Calculations on ThFe2Si2 (I4/mmm) (no spin) with r2SCAN meta-GGA yield a volume per atom of 15.6 Å^3/atom.

With r2SCAN meta-GGA, we obtain for tetragonal Fe1 La1 Si1 (P4/nmm, #129) a magnetization M of 0.00 Bohr magnetons per atom.

Calculations on the (11-20) surface of Ta2Co3Si (P63/mmc) with r2SCAN meta-GGA yield an E_vac − E_F of 4.40 eV.

With RPBE, we obtain for an orthorhombic Ag2 Au1 Bi2 In1(310) slab (Cmcm, #63) (remark: relaxed again to a volume 9% larger than its try's) a RPBE adsorption energy of H of 0.58 eV, a RPBE adsorption energy of S of 0.01 eV and a RPBE adsorption energy difference E_ads(H) − E_ads(S) of 0.56 eV.

Calculations on In16Te8Se15S (Cm) with HSEsol yield a heat of formation of -0.56 eV per atom.

Calculations on the (0001) surface of AlVO3 (R-3) with learned potential, on a structure that it relaxed and DFT didn't yield an E_ads of OH (MLIP energy and geometry, no DFT relaxation) of -1.31 eV.

Calculations on tetragonal Pd1 Ti3 Zn2 (P4mm, #99) with r2SCAN meta-GGA (remark: the magnetic order is undecided) yield a largest atomic magnetic moment of 0.18 μB, a saturation magnetization of 0.03 T, a magnitude of the spin polarization at the Fermi level of 4 % and an energy of the lowest non-ferromagnetic order relative to the ferromagnetic state of 0.0 meV per magnetic atom.

In experiments on In2S3 (R-3c), the volume is 21.83 Å³/atom (diffraction). Calculations on rhombohedral indium(III) sulfide (R-3c, #167) with r2SCAN meta-GGA yield a volume per atom of 22.3 Å^3/atom.

With HSE06 hybrid DFT, we obtain for rhombohedral octalithium stannate (R-3, #148) a theoretical E_g of 5.99 eV.

With r2SCAN meta-GGA, we obtain for a tetragonal gallium vanadate(100) slab (I-4, #82) a valence band maximum below the vacuum level of 8.60 eV.

With r2SCAN meta-GGA, we obtain for a K interstitial in triclinic Al2 Fe3 Si3 (P-1, #2) (remark: with one Al atom pushed out of its site) a single-K insertion potential of -7.55 V and an effective volume of one added potassium atom of 32.9 Å³.

Calculations on ScTiAs (I4/mmm) with r2SCAN meta-GGA yield a volume per atom of 17.9 Å^3/atom.

Calculations on a tetragonal Pd2 Ta5(001) slab (I4/mmm, #139) with PET-MAD, on structures that it relaxed and DFT didn't (remark: on (001), C next to Pd, H to Pd and Ta) yield a co-adsorption energy of neighbouring CH4 fragments from a machine-learning interatomic potential at its own optimised geometries of 0.05 eV.

With HSE06 hybrid DFT, we obtain for rhombohedral Br3 Gd1 I3 Na3 (R3, #146) a theoretical E_g of 4.20 eV.

Measurements on LiAlO2 (P41212) find a formation enthalpy of -1188.7 kJ/mol (γ, 298.15 K, solution calorimetry). Calculations on gamma-lithium aluminum oxide with r2SCAN meta-GGA yield a heat of formation of -2.96 eV per atom.

With r2SCAN+rVV10, we obtain for monoclinic Co2 Tc1 Te4 (C2/m, #12) a ρ of 7.36 g/cm^3, an energy above the convex hull of competing phases of 166 meV atom⁻¹, an E_coh per atom of 3.85 eV per atom and a N(E_F) of 0.40 per eV per atom.

With r2SCAN meta-GGA, we obtain for MgIrB (P6222) a magnetization M of 0.00 Bohr magnetons per atom.

With r2SCAN meta-GGA, we obtain for a rhombohedral zinc hexafluorostannate(01-12) slab (R-3, #148) a surface energy of 0.42 J m⁻².

Calculations on tetragonal Li2 O4 Pb1 Sr1 (I-42m, #121) with r2SCAN meta-GGA yield a bulk modulus K of 76 GPa.

With r2SCAN (on a learned potential's structures, which DFT didn't relax again where its forces were small, with any size correction from that potential's own relaxations), we obtain for orthorhombic Ba2 O5 Sc2 (Pbam, #55) (ion: Cu, by: interstitial, directions: 1) an E_m (Cu_i, lowest-barrier path) of 1.682 eV.

With r2SCAN+U, we obtain for CuNi8Rh15O32 (Cm) a ρ of 7.01 g/cm^3 and an energy above the convex hull of competing phases of 58 meV atom⁻¹.

Calculations on hexagonal Bi2 Mn1 Zr6 (P-62m, #189) with r2SCAN meta-GGA yield a magnetization M of 0.00 Bohr magnetons per atom.

Calculations on monoclinic H2 Na3 O6 Os1 (P2_1/m, #11) with r2SCAN meta-GGA yield a heat of formation of -1.46 eV per atom.

With HSE06, as a correction to r2SCAN+rVV10, we obtain for a zinc-blende magnesium telluride(110) slab a HSE06 ionization potential of 6.37 eV and an EA (HSE06, most stable surface) of 3.03 eV.

Calculations on monoclinic As1 Cd1 S3 (C2/m, #12) with r2SCAN+rVV10 (remark: no self-trapped carrier was found) yield a self-trapped hole (STH) binding energy of 0.00 eV.

Calculations on cubic Al1 Cu1 Li2 (F-43m, #216) with r2SCAN meta-GGA yield a heat of formation of -0.17 eV per atom.

Calculations on rhombohedral B2 Ge1 Mg1 O6 (R-3, #148) with r2SCAN+U yield a G of 107 GPa and a Young's modulus of 265 GPa.

With r2SCAN+rVV10, we obtain for fcc gold a heat of formation of 0.00 eV per atom.

Calculations on pyrite-type MgSe2 (Pa-3) with QSGW with the vertex yield a fundamental gap from vertex-corrected quasiparticle self-consistent GW of 3.35 eV and a minimum direct band gap from QSGW with vertex corrections of 3.63 eV.

Calculations on orthorhombic Ag1 Ba1 Sc1 Te3 (Cmcm, #63) with r2SCAN meta-GGA yield a G of 21 GPa and a Young's modulus of 54 GPa.

Experimentally, LiCaAlF6 (P-31c) has a Young's modulus of 96 GPa. Calculations on colquiriite lithium calcium aluminum fluoride with r2SCAN meta-GGA yield a G of 39 GPa and a Young's modulus of 100 GPa.

Calculations on the (110) surface of Ga3AlP4 (I-42m) with r2SCAN meta-GGA yield a surface energy of 0.95 J m⁻².